marcasite CoN2: theory against experiment

Bulk modulus
- calculated, DFT-r2SCAN: 274 GPa
- expt.: 216 GPa (in situ high-pressure X-ray diffraction)